{"compound": "GaAlSb2", "space_group": "P3m1", "method": "RPBE", "formation energy [eV per atom]": -0.19}
{"compound": "Pt4Ni2Ge2Si", "space_group": "Amm2", "method": "PET-OMat-S (machine-learned potential)", "formation energy [eV per atom]": -0.45}
{"compound": "GaB₅P₆", "space_group": "Cm, monoclinic", "method": "PBE+D3(BJ)", "remark": "doubtful: it includes the strain energy of another functional's geometry", "formation energy [eV per atom]": -0.30}
{"compound": "CdZn₃S₃Se", "space_group": "Pm, monoclinic", "method": "PET-MAD-S 1.6 (machine-learned potential)", "formation energy [eV per atom]": -0.93}
{"compound": "AgNi₃In₂", "space_group": "P-6m2, hexagonal", "method": "MACE-MPA-0 (machine-learned potential)", "formation energy [eV per atom]": -0.05}
{"compound": "yttrium tantalate (YTaO₄)", "space_group": "Cmmm, orthorhombic", "lab value": "YTaO4 (M' monoclinic, P2/c): formation enthalpy = -2067 kJ/mol, or -3.571 eV/atom (powder, 298 K, oxide melt solution calorimetry with literature oxide enthalpies)", "method": "SevenNet-l3i5 (machine-learned potential)", "formation energy [eV per atom]": -3.13}
{"compound": "LiBiO₂", "space_group": "R-3m, rhombohedral", "method": "SevenNet-l3i5+D3(BJ) (machine-learned potential)", "formation energy [eV per atom]": -1.42}
{"compound": "Ni2InSb", "space_group": "P21", "method": "WC", "remark": "doubtful: it includes the strain energy of another functional's geometry", "formation energy [eV per atom]": -0.05}
{"compound": "pyrochlore gadolinium stannate", "method": "PBE+U", "formation energy [eV per atom]": -2.98}
{"compound": "Ge₂Sc₂S₅", "system": "sheet", "method": "GGA-PBEsol", "formation energy [eV per atom]": -1.18}
{"compound": "yttrium scandate (YScO₃)", "space_group": "Pm-3m, cubic", "method": "rSCAN", "remark": "doubtful: it includes the strain energy of another functional's geometry", "formation energy [eV per atom]": -3.41}
{"compound": "LiCr3O8", "space_group": "Pnnm", "method": "r²SCAN+rVV10", "remark": "not the ground state; doubtful: it includes the strain energy of another functional's geometry", "formation energy [eV per atom]": -2.06}
{"compound": "SiSe2", "space_group": "P3121", "lab value": "SiSe2 (Ibam): formation enthalpy = -180 kJ/mol, or -0.61 eV/atom (298 K, thermochemical tables)", "method": "PET-OMat-S+D3(BJ) (machine-learned potential)", "formation energy [eV per atom]": -0.30}
{"compound": "NiAgCu₂", "space_group": "R-3m, rhombohedral", "method": "MACE-MPA-0 (machine-learned potential)", "formation energy [eV per atom]": 0.13}
{"compound": "LiAuCuGa", "space_group": "F-43m, cubic", "method": "PET-OMat-S (machine-learned potential)", "formation energy [eV per atom]": -0.30}
{"compound": "PtCrO2", "space_group": "C2/m", "method": "SCAN", "remark": "doubtful: it includes the strain energy of another functional's geometry", "formation energy [eV per atom]": -1.79}